Calculated properties

1. Zr₃S₂Se₃Te (P3m1): LDA density of states N(E) averaged over approximately EF ± 0.2 eV 0.195 states/eV per atom
2. GaAl₂P₃ (P3m1), under 2 GPa: DD-PBE0 computed energy gap 2.13 eV
3. HfThBr₈ (I4̄m2): r2SCAN volume per atom 30.3 Å^3/atom
4. V₈CrW₃ (C2/m): r2SCAN polycrystalline P-wave velocity 5.554 km/s, polycrystalline transverse sound velocity 2.498 km/s, ΘD (elastic) 349.9 K
5. Mn₄InAl (Cmmm): PET-OMat-S (machine-learned potential) bulk modulus B0 146 GPa
6. ZrCuIn (F4̄3m), constrained to the ZrAuIn lattice: r2SCAN mean nearest-neighbour distance 2.801 Å, average of the 8 shortest interatomic distances from the Cu site 2.801 Å
7. BaMgAu (P6̄m2): SG4 E_form -0.42 eV atom⁻¹
8. Nb₂P₃ (P6̄m2): PBEsol volume per atom 16.4 Å^3/atom
9. Ba₂N₂Cl (C2/c): r2SCAN (remark: without LO-TO splitting) highest Γ-point phonon frequency 1294 cm^-1
10. MgCdTe₂ (Pmc2₁): PBEsol (remark: without LO-TO splitting) highest Γ-point phonon frequency 252 cm^-1
11. Na₂YInI₆ (R3): HSE06 volume per atom 42.1 Å^3/atom
12. hexagonal Mg₃BN₃, +0.75% equibiaxial strain in (0001): MS1 volume per atom 12.6 Å^3/atom [experiment: unstrained Mg3BN3 (P63/mmc): volume 12.46 Å³/atom (diffraction)]
13. BaZnAsH (P3m1): HSE06 E_form -0.83 eV atom⁻¹
14. Ta3CrRu4 (Im-3m), on the lattice of V3CrRu4: AM05 magnetic moment per atom 0.44 μB per atom
15. sudovikovite (PtSe₂): MS1 computed energy gap 0.00 eV [experiment: PtSe2 (1T, P-3m1): band gap 0.62 eV (film, bilayer, scanning tunneling spectroscopy)]
16. MgCd₂HgSe₄ (I4̄2m), +2.4% equibiaxial strain in (001): HSE06 (remark: without LO-TO splitting) highest Γ-point phonon frequency 263 cm^-1
17. Zr₂CN (I4₁/amd): HISS computed energy gap 0.00 eV
18. CaMgAgY (F4̄3m), +2.4% uniaxial strain parallel to [110]: MS2 density of states N(E) averaged over approximately EF ± 0.2 eV 0.783 states/eV per atom, Fermi velocity averaged over the Fermi surface 4.228 10⁵ m/s
19. Hg₂GeTe₄ (I4̄2m): HSE06 E_form -0.19 eV atom⁻¹
20. CaPtPb₂O₆ (Cmmm): WC (remark: doubtful: it includes the strain energy of another functional's geometry) E_form -1.32 eV atom⁻¹
21. Mg₃Rh₃In (R3̄m): PET-OMat-S (machine-learned potential) bulk modulus B0 101 GPa
22. RbReCl₆ (R3̄), -1% equibiaxial strain in (101̄0): PBEsol volume per atom 26.0 Å^3/atom
23. Ag₂GaAlO₄ (P6̄m2): HSE06 computed energy gap 2.34 eV
24. TiMnPt₂ (I4/mmm): PBEsol+DMFT highest long-lived on-site d-electron moment in the paramagnetic (PM) phase 3.576 μB, maximum instantaneous local moment of a d shell 3.727 μB
25. AgCd₂AlSe₄ (I4̄2m): HSE06 cell length a 6.086 Å, cell length c 11.61 Å, ρ 5.219 g/cm3, mean nearest-neighbour distance 2.500 Å
26. SrTaP₂O₈ (C2/m), -1% equibiaxial strain in (001): PBEsol density of states N(E) averaged over approximately EF ± 0.4 eV 0.416 states/eV per atom, strain energy 0.751 meV/atom, mean in-plane stress σ∥ (positive = tensile) -0.896 GPa
27. SrZrSi2O7 (Cmcm): rigid-ion Morse (force field) frequency of the lowest Γ-point optical mode (negative values denote imaginary frequencies) 67.95 cm^-1
28. Sc₂PbTiO₆ (R3), under biaxial strain of +3.6% in the (0001) plane, other dimensions fixed: r2SCAN (remark: without LO-TO splitting) highest Γ-point phonon frequency 620 cm^-1
29. Ca₂LaLu (P4mm): r2SCAN E_form 0.07 eV atom⁻¹
30. HfZrSi₂O₈ (I4̄), -1.2% equibiaxial strain in (001): PBEsol strain energy 4.475 meV/atom, mean in-plane stress σ∥ (positive = tensile) -6.218 GPa
31. ZrSnTe₄ (P3m1): vdW-DF3-opt1 E_form -0.48 eV atom⁻¹
32. AuCu₃O₂ (P2): HSE06 computed minimum direct band gap 1.745 eV, hole effective mass (harmonic mean over directions) 0.479 mₑ